- Heusler Ru₂MnGe: optB86b-vdW E_form -0.25 eV per atom
- Li₂EuGeS₄ in #121: r2SCAN meta-GGA E_form -1.41 eV per atom
- cesium nitrate-II: BEEF-vdW, with its ensemble's spread E_form -1.02 eV per atom; vs measured: formation enthalpy -506.1 kJ/mol, or -1.049 eV/atom (298.15 K, National Bureau of Standards evaluation of thermochemical measurements)
- cattierite (cobalt disulfide): revPBE+D3 E_form -0.56 eV per atom; vs measured: formation enthalpy -153.1 kJ/mol (cubic, 298 K)
- zirconium dodecaboride (ZrB₁₂) in #225: LAK E_form -0.23 eV per atom
- HfRh in #221: r2SCAN+rVV10 E_form -0.88 eV per atom; vs measured: formation enthalpy -191.6 kJ/mol (experimental value quoted from Topor and Kleppa)
- SrCd₂Sb₂ in #164: r2SCAN-L E_form -0.61 eV per atom
- HfAg in #129: r2SCAN meta-GGA E_form -0.12 eV per atom
- filled skutterudite CeFe₄P₁₂ in #204: RPBE E_form -0.59 eV per atom
- TiFe in #221: BEEF-vdW E_form -0.38 eV per atom; vs measured: formation enthalpy -0.233 eV per atom (at 298 K, by solution calorimetry)
- pseudobrookite magnesium dititanate: RPBE E_form -2.84 eV per atom; vs measured: formation enthalpy -2509 kJ/mol (298 K, NIST-JANAF thermochemical tables)
- orthorhombic silicon diselenide in #72: revPBE+D3 E_form -0.36 eV per atom; vs measured: formation enthalpy -180 kJ/mol (298 K, thermochemical tables)